| formula | space group | functional | rigidity modulus [GPa] | E [GPa] | experiment |
|---|---|---|---|---|---|
| CdGeAs₂ (cadmium germanium diarsenide) | P4̄m2 | r²SCAN | 27 | 69 | CdGeAs2 (I-42d): shear modulus = 29.5 GPa, Young's modulus = 74 GPa |